First-principles data

Compound; Space group; System; Functional; Remark; Result; lab value
NiAu2AgSn4; P2/m; -; SevenNet-l3i5 (machine-learned potential); -; "shear modulus (VRH average) 16.61 GPa; Young's modulus (Voigt–Reuss–Hill average) 46.06 GPa; VRH Poisson's ratio 0.387; polycrystalline P-wave velocity 3.046 km/s; polycrystalline shear wave velocity 1.309 km/s; ΘD (elastic) 156.8 K"; -
Ba2ZrTiO6; Amm2; under biaxial strain of -3% in the (001) plane; PBEsol; -; volume 13.3 Å^3/atom; -
RuCu; Cmmm; -; MS2; -; "electronic DOS in a window of about ±0.2 eV centered on the Fermi energy 1.256 states/eV per atom; mean Fermi speed 3.642 10⁵ m/s"; -
WSSe; P-3m1; +1.5% strain applied along the [11-20] axis; optB88-vdW; without LO-TO splitting; highest phonon wavenumber at q = 0 (without LO–TO splitting) 410 cm⁻¹; WSSe (P3m1): highest zone-centre phonon = 422 cm⁻¹ (film, 1 layer, 10 K, Raman)
Sr2Ga3Al5; P2; -1.2% uniaxial strain along [001]; TPSS; -; calculated band gap 0.00 eV; -
NiCoO2; R-3m; +0.75% biaxial strain in the (0001) plane; PBEsol; -; "lattice constant a 2.801 Å; unit-cell edge length c 16.62 Å; mass density 6.600 g cm⁻³; mean nearest-neighbor separation 1.820 Å; smallest first-neighbour distance of cobalt 1.887 Å; d_max from Co to its first coordination shell 1.887 Å"; -
Y2Se3; Pnma; under biaxial strain of -1% in the (001) plane; rev-vdW-DF2; -; average electron effective mass 0.41 m₀; -
NaPdVF6; P31c; -; PBE+U; -; "lattice constant a 5.522 Å; unit-cell edge length c 9.086 Å"; -
GaAl2Br9; P-3m1; -; PBE; -; "mass density 3.463 g cm⁻³; mean nearest-neighbor separation 2.540 Å; lattice constant a 7.249 Å; unit-cell edge length c 8.879 Å; average distance from the Br site to its 2 nearest neighbors 2.563 Å"; -
Mg6STe5; Cm; -; PET-OMat-S (machine-learned potential); without LO-TO splitting; highest phonon wavenumber at q = 0 (without LO–TO splitting) 314 cm⁻¹; -
RbTiSSe; Pmm2; -; SevenNet-0 (machine-learned potential); without LO-TO splitting; highest phonon wavenumber at q = 0 (without LO–TO splitting) 304 cm⁻¹; -
Ni2ReSn; Fm-3m; lattice fixed to that of Ni2MnSn; PBEsol; -; calculated band gap 0.00 eV; -
Hf2Mo3N5; I4/mmm; -; SevenNet-0 (machine-learned potential); -; enthalpy of formation -0.85 eV per atom; -
Mg3Cd5O8; Pm; -; LDA; doubtful: it includes the strain energy of another functional's geometry; enthalpy of formation -1.81 eV per atom; -
MoCo2B4; Immm; -3% strain applied along the [001] axis; PET-OMat-S (machine-learned potential); -; "energy difference ΔE with respect to the unstrained lattice 13.05 meV/atom; axial stress under uniaxial loading (tensile positive) -17.22 GPa"; -
TiMo3N4; P-3m1; -; PBE; -; electronic DOS in a window of about ±0.2 eV centered on the Fermi energy 0.437 states/eV per atom; -
GaAl2PAs2; P3m1; under biaxial strain of +2.25% in the (0001) plane; PBE; -; lowest zone-centre optic mode frequency (negative when imaginary) 68.40 cm⁻¹; -
HfZr3C4; C2/m; +3% biaxial strain in the (010) plane; SevenNet-l3i5 (machine-learned potential); -; volume 13.6 Å^3/atom; -
Si3P4; P31c; -; PBE; doubtful: it includes the strain energy of another functional's geometry; enthalpy of formation 0.00 eV per atom; -
MgMnSe2; P-4m2; at 1.5 GPa; PBE; -; magnetic moment 0.00 μB/atom; -
Nb4VN5; P-6m2; under biaxial strain of +2% in the (0001) plane; LDA; -; volume 10.4 Å^3/atom; -
ZrTe2; P-3m1; at a pressure of 2 GPa; PBE+D3(BJ); without LO-TO splitting; highest phonon wavenumber at q = 0 (without LO–TO splitting) 235 cm⁻¹; -
TiTaCo2Al8; Imm2; under biaxial strain of +1% in the (001) plane; PBEsol; -; magnetic moment 0.05 μB/atom; -
Ti2SeS; Pmm2; -; PBE; -; mean Fermi speed 2.096 10⁵ m/s; -
AlNbC2; P3m1; -; PET-OMat-S (machine-learned potential); -; volume 12.3 Å^3/atom; -
Hg2SeTe; P-4m2; -4.5% strain applied along the [001] axis; PBE; -; "lattice constant a 4.660 Å; unit-cell edge length c 6.148 Å; mass density 7.559 g cm⁻³; mean nearest-neighbor separation 2.767 Å; smallest first-neighbour distance of mercury 2.742 Å; d_max from Hg to its first coordination shell 2.842 Å"; -
BaSrZr2O6; Amm2; +1.5% biaxial strain in the (001) plane; PBEsol; doubtful; hole conductivity effective mass (directional harmonic mean) 1.276 m₀; -
YAlBN3; P3m1; -; LDA; -; average electron effective mass 0.32 m₀; -
InN; P6_3/mmc; -; r2SCAN; -; volume 13.0 Å^3/atom; InN (P63mc): volume = 15.39 Å³/atom (diffraction)
NaInF4; R-3m; -; PBEsol; -; enthalpy of formation -2.61 eV per atom; -
ZrTi9Ge6; Amm2; at a pressure of 9 GPa; r2SCAN; -; "lattice constant a 5.113 Å; lattice parameter b 13.12 Å; unit-cell edge length c 7.380 Å; mass density 6.423 g cm⁻³; mean nearest-neighbor separation 2.554 Å; smallest first-neighbour distance of germanium 2.530 Å"; -
zincblende SiGe; -; -; rSCAN; -; volume 21.4 Å^3/atom; -